{"compound": "anatase-type SnO2", "space_group": "I41/amd", "system": "+1% uniaxial strain along [001]", "method": "DFT (LDA)", "static relative permittivity": 9.2, "observed": "unstrained SnO2 (P42/mnm): static permittivity 9 (ceramic)"}
{"compound": "B1 MgO", "system": "-1.5% biaxial strain in the (111) plane", "method": "DFT (r2SCAN)", "static relative permittivity": 9.1, "observed": "unstrained MgO (NaCl type, Fm-3m): static permittivity 10 (at 1 MHz)"}
{"compound": "Zn2SSe", "space_group": "#160", "system": "+2.4% uniaxial strain along [0001], other dimensions held", "method": "DFT (PBEsol)", "remark": "doubtful", "static relative permittivity": 10.1}
{"compound": "K2GeF6", "space_group": "P-3m1", "system": "+0.5% uniaxial strain along [0001]", "method": "DFT (PBEsol)", "static relative permittivity": 7.7}
{"compound": "RbAuSe", "space_group": "Cmcm", "system": "+1.6% biaxial strain in the (100) plane", "method": "DFT (PBEsol)", "static relative permittivity": 9.9}
{"compound": "beta-Si3N4", "space_group": "P63/m", "method": "DFT (PBEsol)", "static relative permittivity": 8.2, "observed": "static permittivity 7.9 (ceramic, hot-pressed, at 10 GHz)"}
{"compound": "zinc-blende ZnS", "system": "+2.4% uniaxial strain along [111]", "method": "DFT (PBEsol)", "static relative permittivity": 9.2, "observed": "unstrained ZnS (F-43m): static permittivity 8.9 (300 K, oscillator fit to infrared reflectivity)"}
{"compound": "HfLi2O3", "space_group": "#12", "system": "+1% biaxial strain in the (001) plane", "method": "DFT (LDA)", "static relative permittivity": 17.5}
{"compound": "CdCl2", "space_group": "#166", "system": "+1% biaxial strain in the (0001) plane", "method": "PBE+D3(BJ)", "static relative permittivity": 7.2}
{"compound": "ZnMgO2", "space_group": "#156", "system": "+3% uniaxial strain along [11-20], other dimensions held", "method": "DFT (PBEsol)", "static relative permittivity": 8.1}
{"compound": "Al3P2As", "space_group": "I-4m2", "method": "DFT (PBE)", "static relative permittivity": 10.8}
{"compound": "AlGa3In2P6", "space_group": "#156", "method": "DFT (PBEsol)", "remark": "doubtful", "static relative permittivity": 13.0}
{"compound": "Zn2MgS3", "space_group": "#156", "method": "DFT (PBEsol)", "static relative permittivity": 8.3}
{"compound": "Zn2MgS2Se", "space_group": "#156", "system": "+3% biaxial strain in the (0001) plane", "method": "DFT (PBE)", "static relative permittivity": 9.8}
{"compound": "TiO2", "space_group": "#62", "system": "+0.75% shear strain between [100] and [010]", "method": "DFT (PBEsol)", "static relative permittivity": 13.1, "observed": "unstrained TiO2 (rutile, P42/mnm): static permittivity 90 (microwave substrate)"}
{"compound": "alpha-CsCl", "space_group": "#221", "method": "DFT (PBE)", "static relative permittivity": 10.1, "observed": "static permittivity 7.2"}